Simulation summary

VNbC₂ [R-3m, No. 166] was studied in MACE-MPA-0 (machine-learned potential), where its volume equals 10.3 Å³/atom. Li₃AgH₈N₄ [I-4, No. 82] (-3% biaxial strain parallel to (001)) was studied in PBEsol, where its strain normal to the (001) plane equals 1.792 %. AlGaO₃ [Cm, No. 8] (-2% biaxial strain parallel to (100)) was studied in PBE, where its volume equals 10.1 Å³/atom. Cd2SSe [I212121] (+2% biaxial strain in the (001) plane, other dimensions held) was studied in Stillinger-Weber (force field), where its energy relative to the unstrained cell equals 8.458 meV/atom and its mean in-plane stress, positive in tension equals 2.499 GPa. YGa3 [Pm-3m] (on the lattice of YAl3) was studied in rSCAN (remark: doubtful), where its mean Fermi velocity equals 6.889 10⁵ m/s. ordered CdS₀.₂₅Se₀.₂₅Te₀.₅ [P4/mmm, No. 123] was studied in SevenNet-l3i5 (machine-learned potential), where its elastic constant C44 equals 22.41 GPa, its Poisson's ratio (Hill average) equals 0.322, its longitudinal speed of sound in a polycrystal equals 3.682 km/s, its transverse speed of sound in a polycrystal equals 1.887 km/s and its elastic Debye temperature equals 213.3 K. Within PET-OMat-S (machine-learned potential), Al₁₀CrTa [P312, No. 149] is found to have a volume of 15.6 Å³/atom. Within PBE, Sn₃N₄ [I-43d, No. 220] (remark: doubtful: the gap is so narrow that the bands may be inverted) is found to have a hole mass (harmonic mean over directions) of 2.087 m_e. Within PBE, MoCrN₂ [P3m1, No. 156] (+2.25% shear deformation between [11-20] and [0001]) (remark: doubtful) is found to have a mean distance to the nearest neighbour of 2.066 Å, a shortest distance from N to its first shell of neighbours of 2.021 Å and a longest distance from N to its first shell of neighbours of 2.233 Å. Within PBE, ordered Cd₀.₅Zn₀.₅Te [P3m1, No. 156] (+1.5% biaxial strain parallel to (0001), zero out-of-plane strain) is found to have a calculated smallest direct gap of 0.562 eV. Within PBEsol, AlScLa₂O₆ [P4/mmm, No. 123] (under 3 GPa pressure) is found to have a volume of 11.7 Å³/atom. Within r2SCAN, ordered Ga₀.₅Al₀.₅P₀.₂₅As₀.₇₅ [Cm, No. 8] (under uniaxial strain of +1% in the [100] direction) is found to have an electron effective mass of 0.11 m_e. Within GW (G₀W₀@PBE), GaBNP [P3m1] (at 15 GPa) is found to have a calculated band gap of 1.69 eV. Within PBE, ordered Ga₁.₅Al₀.₅AsBi [Pm, No. 6] (+1% biaxial strain parallel to (001)) is found to have a volume of 28.8 Å³/atom. Within LDA, MoW₂Nb₂ [C2/m, No. 12] (-1% biaxial strain parallel to (001)) is found to have a volume of 15.9 Å³/atom. RbAu3Se2 [P-3m1] was studied in PBEsol+D3(BJ), where its elastic constant C33 equals 30.89 GPa, its elastic constant C44 equals 21.37 GPa, its Poisson's ratio (Hill average) equals 0.301, its longitudinal speed of sound in a polycrystal equals 2.246 km/s, its transverse speed of sound in a polycrystal equals 1.198 km/s and its elastic Debye temperature equals 136.4 K. monoclinic TiO was studied in LDA, where its volume equals 10.2 Å³/atom. When it is measured, the volume is 10.80 Å³/atom (diffraction). Within r²SCAN+D3(BJ), a sheet of AuGaSSe is found to have a density of states within about 0.2 eV of the Fermi level of 0.554 states/eV per atom. Zn₂CaO₃ [C2, No. 5] was studied in PBE, where its formation energy equals -1.96 eV/atom. Within PET-OMat-S (machine-learned potential), half-Heusler NiTiSi is found to have a longitudinal speed of sound in a polycrystal of 7.097 km/s, a transverse speed of sound in a polycrystal of 4.186 km/s and an elastic Debye temperature of 566.8 K. beta-cristobalite SiO₂ [Fd-3m, No. 227] was studied in GW (G₀W₀@PBEsol), where its calculated smallest direct gap equals 8.623 eV. In experiments on SiO2 (P42/mnm), the optical gap is 8.75 eV (single crystal, 290 K, optical absorption threshold). NbZrHfN₃ [I4mm, No. 107] (+1% biaxial strain parallel to (001)) was studied in PET-MAD-S 1.6 (machine-learned potential), where its energy relative to the unstrained cell equals 4.086 meV/atom and its mean in-plane stress, positive in tension equals 5.450 GPa. Within PBEsol, Mo6SnS8 [R-3] is found to have a formation energy of -0.76 eV/atom. Within PBE, cubic SnBaO₃ [Pm-3m, No. 221] (under 4 GPa pressure) (remark: doubtful) is found to have a calculated band gap of 0.83 eV. As measured, SnBaO3 (perovskite, Pm-3m) at ambient pressure has a band gap of 3.0 eV (approximate). InAlPAs [Pmm2] (+0.5% uniaxial strain along [001]) was studied in HSE06@PBE, where its calculated smallest direct gap equals 1.798 eV. ordered MgSn₀.₅Ge₀.₅O₃ [R3, No. 146] (-1% biaxial strain parallel to (11-20)) was studied in PBE, where its electron effective mass equals 0.32 m_e. Within PBEsol, CrKAs₂O₇ [C2, No. 5] (-1.5% biaxial strain parallel to (001)) (remark: doubtful: the cells may differ in a second way, such as a distortion that only some of them made, so their differences needn't come from the stated change) is found to have a strain normal to the (001) plane of 5.769 %. NbTiCl₆ [Fm-3m, No. 225] was studied in PBEsol, where its volume equals 27.0 Å³/atom. Within PBEsol, ZnCdMgS₃ [P3m1, No. 156] (+2.4% biaxial strain parallel to (0001)) is found to have an electron effective mass of 0.16 m_e. Within HSE06, a 2D form of WS₂ (constrained to the WSe₂ lattice) is found to have a calculated band gap of 1.35 eV. TiMgO₃ [Pm-3m, No. 221] was studied in PBE+U (remark: doubtful), where its hole mass (harmonic mean over directions) equals 1.409 m_e. ordered SrHf₀.₅Zr₀.₅O₃ [Pmma, No. 51] was studied in PBE, where its formation energy equals -3.36 eV/atom.